Calculated properties

We ran PBEsol on Sc4In2Al3GaN10 in Cm, no. 8 and found that its energy of formation is -1.17 eV per atom. When the (001) facet of MoCo2B4 in Immm, no. 71 (d_slab = 12.4 Å) is calculated with r2SCAN, the work function is 5.04 eV. We ran PBEsol on the (110) surface of Ti2GaAl in P4/mmm (6.0 Å film) and found that its density of states within about 0.2 eV of the Fermi level is 1.226 states/eV per atom. When a sheet of W3MoS6Se2 in Cm, no. 8 (number of layers: 1) is calculated with LDA (remark: doubtful), the electron affinity is 4.32 eV. We ran LDA on a sheet of Janus SnSSe (2 ML) and found that its theoretical band gap is 0.76 eV. In experiments on SnSSe (alloy, P-3m1), the band gap is 1.59 eV (nanostructure, diffuse reflectance). When neutral tellurium on the selenium site (site 3 of 5) in a sheet of Hf2ZrSe5Te (cell size N_atoms = 27) is calculated with PBEsol, the height between the outermost atoms is 3.477 Å, the mean outward shift of the defect site's first shell of neighbours is 0.027 Å and the largest shift of a host atom is 0.040 Å. When Hf2SiGeO8 in Immm, no. 71 is calculated with PBEsol (remark: doubtful: it includes the strain energy of another functional's geometry), the energy of mixing from HfSiO4 and HfGeO4 in the Cmmm structure is 0.095 meV/atom. We ran PBE+D3 on a sheet of InGaSe2 (under +2% of biaxial strain in its plane) (remark: doubtful) and found that its ionization potential is 5.86 eV. We ran rigid-ion Morse (force field) on the (11-20) facet of MgZnO2 in R3m, no. 160 (d_slab = 4.9 Å) and found that its surface energy is 1.29 J/m². When α-cristobalite GeO2 in P41212 is calculated with HSE06, the theoretical widest gap near the Fermi level is 5.324 eV and the theoretical gap between filled and empty levels is 5.324 eV. In the lab, GeO2 (rutile, P42/mnm) shows a band gap of 4.68 eV (10 K, optical absorption). When a neutral As vacancy (site 5 of 7) in In6AlAs7 in P1 (28-atom cell, from the pure elements) is calculated with PBEsol, the defect formation energy is 2.32 eV. We ran PBE on a neutral N interstitial in Hf5CN4 in R-3m (30-atom cell) and found that its largest shift of a host atom is 0.181 Å. We ran r2SCAN on SrCaTiMnO6 in Pmmm, no. 47 and found that its largest spin moment on one atom is 2.512 μB. We ran optB88-vdW on antimony replacing sulfur (site 4 of 4) in TaMo2ReS8 in Imm2, no. 44 (doped with 6.25% antimony) (remark: doubtful: the moment doesn't fit the electron count, so bands are partly filled on this k-mesh) and found that its net spin moment of the cell is 0.872 μB and its largest spin moment on one atom is 0.254 μB. We ran PBEsol on Ag substituting for Ni in Hf2PtNiGe2 in P-4m2 (1 in 4) (remark: doubtful: it includes the strain energy of another functional's geometry) and found that its substitution energy is 2.44 eV. When a neutral chlorine vacancy defect in CsICl2 in R-3m, no. 166 (cell size N_atoms = 32) is calculated with LDA, the theoretical widest gap near the Fermi level is 1.202 eV and the theoretical gap between filled and empty levels is 0.517 eV. When F substituting for O in InLiO in P4/mmm (1 in 8) is calculated with PBEsol, the substitution energy is -1.89 eV. We ran rVV10 on GeSb2Se2Te2 in R3m, no. 160 and found that its theoretical smallest direct gap is 0.318 eV. We ran PET-OMat-S (machine-learned potential) on Pd6GeSi2 in P-62m and found that its energy of formation is -0.62 eV per atom. We ran r²SCAN+SOC on In substituting for Si (next to 2 Si and 4 Ti) in Ti3WSi8 in C2 (1 in 24) and found that its density of states within about 0.4 eV of the Fermi level is 0.360 states/eV per atom. We ran r2SCAN on the (101) facet of phi-AgIn2 in I4/mcm, no. 140 (d_slab = 11.1 Å) and found that its work function is 4.13 eV. We ran PBE on the (100) facet of TiNbSi2 in Immm, no. 71 (d_slab = 7.1 Å) and found that its work function is 3.98 eV. We ran LDA+U on Li2TiMoO6 in R3 and found that its theoretical widest gap near the Fermi level is 2.851 eV and its theoretical gap between filled and empty levels is 2.851 eV. When BC8 Ge is calculated with r2SCAN, the density is 5.711 g/cm³, the mean distance to the nearest neighbour is 2.431 Å, the lattice constant a is 6.965 Å and the mean distance from Ge to its 4 nearest neighbours is 2.489 Å. When it is measured, the density is 5846 kg/m³ (δ, cubic, metastable, decompressed from high pressure) and a = 6.932 Å (BC8, 298 K, metastable, recovered from high pressure, powder X-ray diffraction). When WTiO4 in P2/c, no. 13 is calculated with MACE-MPA-0 (machine-learned potential) (remark: doubtful: it relaxed to a cell whose proportions differ from the given one's by over 8%), the lowest optical phonon at the zone centre (negative if imaginary) is 75.95 cm⁻¹. When neutral cadmium on the zinc site in MgCdZnO3 in P3m1, no. 156 (24-atom supercell, referenced to the pure elements) is calculated with RPBE (remark: doubtful: it includes the strain energy of another functional's geometry), the defect formation energy is 1.45 eV. We ran LDA on a neutral indium vacancy defect (site 1 of 3) in In7PAs6 in R3, no. 146 (cell size N_atoms = 28) and found that its theoretical gap between filled and empty levels is 0.000 eV. We ran PBE on the (110) facet of GeNiSi in F-43m, no. 216 (d_slab = 7.9 Å) and found that its surface energy is 0.88 J/m². We ran PBEsol on the (001) facet of CoNiSi2 in P21, no. 4 (d_slab = 8.8 Å) and found that its mean distance to the nearest neighbour is 2.289 Å, its distance between the film's outermost nuclei is 7.359 Å and its shortest distance between two atoms is 2.262 Å. We ran r2SCAN on KYS2 in R-3m, no. 166 and found that its volume is 25.9 Å³ per atom. As measured, it has a volume of 25.54 Å³/atom (293 K, diffraction). When antifluorite Mg2Si is calculated with PBEsol (remark: doubtful: the gap is so narrow that the bands may be crossed or inverted), the theoretical smallest direct gap is 1.881 eV. Experimentally, it has a smallest direct gap of 2.17 eV. We ran HSE03 on the (11-20) surface of Al2PAs in R3m (7.9 Å film) and found that its electron affinity is 4.12 eV.